Simulation summary

Task: estimate the HSE result for Be3O4Zn (I-42m, No. 121).
Answer: computed minimum direct energy gap 6.37 eV

Q: What does HSE06+D3 give for ordered Ga0.5Al0.5Sb (P-4m2, No. 115)?
A: The computed minimum direct energy gap is 1.36 eV, the computed band gap with SOC is 0.94 eV, the ρ is 5.06 g/cm³ and the formation energy with respect to competing phases is 5 meV per atom.

Task: estimate the HSE result for AcAgMgP2 (P3m1, No. 156).
Answer: computed minimum direct energy gap 1.99 eV and computed band gap with SOC 1.35 eV

Q: What does HSE give for scandium sesquioxide (R-3, No. 148)?
A: The computed minimum direct energy gap is 6.09 eV.
Experiment gives Sc2O3 (Ia-3) a band gap of 5.7 eV.

Q: What does PBE0 give for silver tetrafluoroaurate (I4/mcm, No. 140)?
A: The computed minimum direct energy gap is 4.30 eV, the ρ is 6.69 g/cm³ and the formation energy with respect to competing phases is -109 meV per atom.

Task: estimate the HSE result for LaPdBi (F-43m).
Answer: computed minimum direct energy gap 0.96 eV and computed band gap with SOC 0.24 eV
As measured, it has a band gap of 0.05 eV (polycrystal, Arrhenius slope of high-temperature resistivity).

Q: What does HSE give for Mg2SSe2Zn (Cmc21, No. 36)?
A: The computed minimum direct energy gap is 3.54 eV.

Task: estimate the HSE result for BMnO3 (C2/c, No. 15).
Answer: computed minimum direct energy gap 2.81 eV